DFT results

| Crystal | Space group | System | Method | Remark | Result | observed |
|---|---|---|---|---|---|---|
| In7P6As | R3m | +0.8% biaxial strain in the (0001) plane | GFN1-xTB (tight binding) | - | energy relative to the unstrained cell 1.210 meV/atom; mean in-plane stress, positive in tension 0.899 GPa | - |
| CrB-type ThIr | - | - | DFT-PBEsol | - | transverse speed of sound in a polycrystal 1.251 km/s; elastic Debye temperature 149.3 K | Debye temperature 177 K (from the heat capacity) |
| Ag4HfS4 | I-42m, no. 121 | - | DFT-PBEsol | doubtful: it includes the strain energy of another functional's geometry | formation energy -0.50 eV/atom | - |
| BaAl2HfO6 | P4/mmm, no. 123 | - | DFT-PBE | - | volume 10.7 Å³/atom | - |